* Bi₂CuTi₄ in C2/c: r2SCAN meta-GGA lattice constant a 11.68 Å, b-axis lattice constant 10.64 Å, c-axis lattice parameter 4.821 Å
* LaLiC₂N₄ in P2₁/m: OFR2 calculated maximum bandgap in the neighbourhood of the Fermi energy 3.139 eV, calculated gap between the highest occupied and lowest unoccupied levels 3.139 eV
* vacancy-ordered double perovskite Cs₂TeBr₆, V_{Te}[0] defect, 36-atom cell, from the pure elements: SevenNet-0 (machine-learned potential) ΔE_f 3.26 eV
* Bi₂PtNi in P3̄m1: r2SCAN meta-GGA enthalpy of formation -0.13 eV per atom
* Pt7Ag2 in P-31m, (0001) surface, 6.9 Å film: HSE06 hybrid DFT WF 5.82 eV
* Mg2MnIr5B2 in P4/mbm, neutral B-on-Mn antisite, 40-atom cell: DFT (PBEsol) (remark: not the ground state) D(E) averaged from about 0.4 eV below to about 0.4 eV above E_F 0.361 states/eV per atom, spin polarization around the Fermi energy 26.29 %, cell spin magnetic moment 8.549 μB, largest local spin magnetic moment μ_spin 3.056 μB
* Sn₃Zr₅ in P6₃/mcm, Al_{Sn} defect, 1 in 12: r2SCAN meta-GGA substitutional energy 0.45 eV
* calcite-type TiBO₃: r2SCAN meta-GGA lattice constant a 4.672 Å, c-axis lattice parameter 14.84 Å [expt.: a = 4.672, c = 14.949 Å (diffraction)]